DFT results

GGA-PBE predicts that GaAl5As4Sb2 (space group P1) (-2% isotropic strain within the (100) plane) has a lattice parameter along the a axis of 7.254 Å, a unit-cell parameter b of 7.080 Å, a length of lattice vector c of 7.080 Å, a ρ of 4.148 g/cm^3, an average nearest-neighbor distance ⟨d_NN⟩ of 2.500 Å and a minimum first-shell coordination distance d_min of As of 2.472 Å.

GGA-PBEsol gives ordered KCd0.5Hg0.5I3 (space group P4/mmm) (at 4.5 gigapascals) a lattice parameter along the a axis of 5.609 Å, a length of lattice vector c of 11.26 Å, a ρ of 5.402 g/cm^3, an average nearest-neighbor distance ⟨d_NN⟩ of 3.023 Å and a mean bond length between the I site and its 2 nearest neighbours of 2.808 Å.

GGA-PBEsol gives NiPtFe6 (space group P4/mmm) (-1.5% strain applied along the [110] axis) a lattice parameter along the a axis of 3.867 Å, a length of lattice vector c of 6.301 Å, a ρ of 10.38 g/cm^3, an average nearest-neighbor distance ⟨d_NN⟩ of 2.468 Å, a minimum first-shell coordination distance d_min of Ni of 2.442 Å and a longest Ni bond length in the first coordination shell of 2.442 Å.

r²SCAN predicts that PdNiSi2 (space group P2_1) (+3% isotropic strain within the (100) plane) has a lattice parameter along the a axis of 4.309 Å, a unit-cell parameter b of 5.028 Å, a length of lattice vector c of 4.804 Å, a ρ of 7.069 g/cm^3, an average nearest-neighbor distance ⟨d_NN⟩ of 2.350 Å and a minimum first-shell coordination distance d_min of Pd of 2.391 Å.

GGA-PBE gives Ni3MnLa3 (space group Cmcm) a lattice parameter along the a axis of 4.173 Å, a unit-cell parameter b of 10.38 Å and a length of lattice vector c of 13.71 Å.

GGA-PBE gives CuPt-ordered Ga0.5Al0.5As (+1.2% isotropic strain within the (0001) plane) a lattice parameter along the a axis of 4.109 Å, a length of lattice vector c of 19.77 Å, a ρ of 4.248 g/cm^3, an average nearest-neighbor distance ⟨d_NN⟩ of 2.489 Å, a minimum first-shell coordination distance d_min of Ga of 2.495 Å and a longest Ga bond length in the first coordination shell of 2.510 Å.

r²SCAN predicts that Pb3HfTi2O9 (space group Cmmm) has a lattice parameter along the a axis of 5.657 Å, a unit-cell parameter b of 16.96 Å, a length of lattice vector c of 4.020 Å, a ρ of 8.955 g/cm^3 and an average nearest-neighbor distance ⟨d_NN⟩ of 2.099 Å.

GGA-PBEsol predicts that Sb2FeGaO6 (space group R3) has a lattice parameter along the a axis of 5.555 Å, a length of lattice vector c of 13.98 Å, a ρ of 6.204 g/cm^3, an average nearest-neighbor distance ⟨d_NN⟩ of 1.949 Å, a minimum first-shell coordination distance d_min of O of 1.915 Å and a longest O bond length in the first coordination shell of 2.194 Å.

GGA-PBEsol gives Be (space group P6_3/mmc) a lattice parameter along the a axis of 2.259 Å, a length of lattice vector c of 3.548 Å, a ρ of 1.908 g/cm^3 and an average nearest-neighbor distance ⟨d_NN⟩ of 2.202 Å. When it is measured, a = 2.286, c = 3.584 Å (hcp) and the density is 1848 kg/m³, or 1.848 g/cm³ (standard conditions).

PBE+U predicts that ZnCo7O8 (space group Cm) has a lattice parameter along the a axis of 11.30 Å, a unit-cell parameter b of 6.547 Å, a length of lattice vector c of 5.274 Å and a conventional-cell β of 90.00 deg.

r²SCAN gives Ni2Co (space group P-3m1) a lattice parameter along the a axis of 2.454 Å, a length of lattice vector c of 6.077 Å, a ρ of 9.237 g/cm^3, an average nearest-neighbor distance ⟨d_NN⟩ of 2.454 Å, a minimum first-shell coordination distance d_min of Ni of 2.454 Å and a longest Ni bond length in the first coordination shell of 2.482 Å.

GGA-PBEsol predicts that Ni2Co2WSi7 (space group R3m) (+1% isotropic strain within the (0001) plane) has a lattice parameter along the a axis of 3.811 Å, a length of lattice vector c of 37.94 Å, a ρ of 6.426 g/cm^3, an average nearest-neighbor distance ⟨d_NN⟩ of 2.317 Å, a minimum first-shell coordination distance d_min of W of 2.344 Å and a longest W bond length in the first coordination shell of 2.734 Å.

GGA-PBEsol predicts that PdCo2 (space group P-3m1) (-1% isotropic strain within the (0001) plane) has a lattice parameter along the a axis of 2.562 Å, a length of lattice vector c of 6.245 Å, a ρ of 10.49 g/cm^3, an average nearest-neighbor distance ⟨d_NN⟩ of 2.449 Å, a minimum first-shell coordination distance d_min of Pd of 2.562 Å and a longest Pd bond length in the first coordination shell of 2.637 Å.

GGA-PBEsol gives Ni2GeSi (space group Pmc21) (+2.4% biaxial strain in the (001) plane) a lattice parameter along the a axis of 3.507 Å, a unit-cell parameter b of 5.761 Å, a length of lattice vector c of 5.074 Å, a ρ of 7.066 g/cm^3, an average nearest-neighbor distance ⟨d_NN⟩ of 2.303 Å and a minimum first-shell coordination distance d_min of Ge of 2.326 Å.

r²SCAN+D3(BJ) gives ordered MoS0.5Se1.5 (space group Pmn2_1) (-1.6% isotropic strain within the (001) plane) a lattice parameter along the a axis of 3.216 Å, a unit-cell parameter b of 5.566 Å, a length of lattice vector c of 12.96 Å, a ρ of 6.599 g/cm^3, an average nearest-neighbor distance ⟨d_NN⟩ of 2.452 Å and a minimum first-shell coordination distance d_min of S of 2.389 Å.

GGA-PBEsol predicts that Pt3Fe (space group P4/mmm) has a lattice parameter along the a axis of 3.874 Å, a length of lattice vector c of 3.826 Å, a ρ of 18.54 g/cm^3 and an average nearest-neighbor distance ⟨d_NN⟩ of 2.723 Å. In experiments on Pt3Fe (isoferroplatinum, Pm-3m), the density is 18.41 g/cm³ (calculated from X-ray cell).

r²SCAN gives hexagonal Ni2In (space group P63/mmc) (at 10 GPa) a lattice parameter along the a axis of 4.195 Å, a length of lattice vector c of 5.082 Å, a ρ of 9.957 g/cm^3, an average nearest-neighbor distance ⟨d_NN⟩ of 2.462 Å and a mean bond length between the In site and its 11 nearest neighbours of 2.614 Å. Experiment gives Ni2In (NiAs type, P63/mmc) at ambient pressure a = 4.2 Å.

r²SCAN predicts that LiBiTeO6 (space group Imma) (+1.5% biaxial strain in the (001) plane) has a lattice parameter along the a axis of 7.390 Å, a unit-cell parameter b of 7.450 Å, a length of lattice vector c of 10.27 Å, a ρ of 5.164 g/cm^3, an average nearest-neighbor distance ⟨d_NN⟩ of 2.015 Å and a minimum first-shell coordination distance d_min of O of 1.912 Å.

r²SCAN+rVV10 gives B2O3 (space group R-3c) a lattice parameter along the a axis of 4.360 Å, a ρ of 2.409 g/cm^3, an average nearest-neighbor distance ⟨d_NN⟩ of 1.368 Å, a minimum first-shell coordination distance d_min of B of 1.368 Å and a longest B bond length in the first coordination shell of 1.368 Å. Measurements on B2O3 (amorphous) find a density of 1812 kg/m³, or 1.812 g/cm³ (298 K).

PBE+D3(BJ) gives γ-GaSe (space group R3m) (+1.6% isotropic strain within the (0001) plane) a lattice parameter along the a axis of 3.840 Å, a length of lattice vector c of 23.54 Å, a ρ of 4.928 g/cm^3, an average nearest-neighbor distance ⟨d_NN⟩ of 2.476 Å, a minimum first-shell coordination distance d_min of Se of 2.499 Å and a longest Se bond length in the first coordination shell of 2.500 Å. Measurements on unstrained GaSe (3-layer polytype, R3m) find a = 3.75, c = 24 Å. Measurements on unstrained GaSe (hexagonal, layered) find a density of 5.03 g/cm³.

GGA-PBE gives body-centered cubic Nb (at 2 gigapascals) a lattice parameter along the a axis of 3.292 Å, a ρ of 8.647 g/cm^3, an average nearest-neighbor distance ⟨d_NN⟩ of 2.851 Å and a mean bond length between the Nb site and its 8 nearest neighbours of 2.851 Å. Experimentally, Nb (bc cubic, Im-3m) at ambient pressure has a density of 8.57 g/cm³ (293 K). Experimentally, Nb (bcc, Im-3m) at ambient pressure has a = 3.294 Å (293 K, X-ray diffraction).

GGA-PBE gives LaYS3 (space group P3m1) (+1.2% uniaxial strain along [0001]) a lattice parameter along the a axis of 4.506 Å, a length of lattice vector c of 7.196 Å, a ρ of 4.252 g/cm^3, an average nearest-neighbor distance ⟨d_NN⟩ of 2.798 Å, a minimum first-shell coordination distance d_min of S of 2.680 Å and a longest S bond length in the first coordination shell of 3.736 Å.

GGA-PBEsol predicts that Ni2Pd3PtSi3 (space group Amm2) (-2% strain applied along the [001] axis) has a lattice parameter along the a axis of 3.570 Å, a unit-cell parameter b of 10.61 Å, a length of lattice vector c of 6.147 Å, a ρ of 10.22 g/cm^3, an average nearest-neighbor distance ⟨d_NN⟩ of 2.351 Å and a minimum first-shell coordination distance d_min of Pt of 2.368 Å.

PBE+U predicts that Gd2Ge3N4O3 (space group P-42_1m) has a lattice parameter along the a axis of 7.959 Å and a length of lattice vector c of 5.172 Å.

GGA-PBEsol predicts that ordered AgTa0.5Nb0.5O3 (space group R3) (-1% isotropic strain within the (0001) plane) has a lattice parameter along the a axis of 5.420 Å, a length of lattice vector c of 13.99 Å, a ρ of 8.195 g/cm^3, an average nearest-neighbor distance ⟨d_NN⟩ of 2.019 Å, a minimum first-shell coordination distance d_min of Ta of 1.946 Å and a longest Ta bond length in the first coordination shell of 2.040 Å.

PBE+U predicts that NiEu4Mg (space group F-43m) has a lattice parameter along the a axis of 14.77 Å.

GGA-PBEsol gives Ti2Y2O5S2 (space group I4/mmm) (at 8 gigapascals) a lattice parameter along the a axis of 3.701 Å, a length of lattice vector c of 22.25 Å, a ρ of 4.550 g/cm^3, an average nearest-neighbor distance ⟨d_NN⟩ of 2.113 Å, a minimum first-shell coordination distance d_min of O of 1.779 Å and a longest O bond length in the first coordination shell of 1.909 Å. In experiments on Ti2Y2O5S2 (I4/mmm) at ambient pressure, a = 3.777, c = 22.78 Å (powder X-ray diffraction).

GGA-PBE predicts that BaTaO3 (space group Pm-3m) has a lattice parameter along the a axis of 4.117 Å, a ρ of 8.714 g/cm^3 and an average nearest-neighbor distance ⟨d_NN⟩ of 2.229 Å.

PBE+D3(BJ) gives ordered W0.5Mo0.5Se2 (space group C2/m) a lattice parameter along the a axis of 26.13 Å, a unit-cell parameter b of 3.280 Å, a length of lattice vector c of 5.682 Å, a ρ of 8.323 g/cm^3, an average nearest-neighbor distance ⟨d_NN⟩ of 2.531 Å and a conventional-cell β of 102.6 deg.

GGA-PBE predicts that CdHgS2 (space group R3m) has a lattice parameter along the a axis of 4.223 Å, a length of lattice vector c of 20.63 Å, a ρ of 5.896 g/cm^3 and an average nearest-neighbor distance ⟨d_NN⟩ of 2.579 Å.

GGA-PBE predicts that FeTaB3 (space group Cmcm) has a lattice parameter along the a axis of 3.226 Å, a unit-cell parameter b of 17.88 Å and a length of lattice vector c of 3.038 Å.

GGA-PBEsol gives GeSi2N4 (space group P21/m) (-1.6% uniaxial strain along [010]) a lattice parameter along the a axis of 7.768 Å, a unit-cell parameter b of 2.917 Å, a length of lattice vector c of 7.799 Å, a ρ of 3.998 g/cm^3, an average nearest-neighbor distance ⟨d_NN⟩ of 1.745 Å and a minimum first-shell coordination distance d_min of N of 1.732 Å.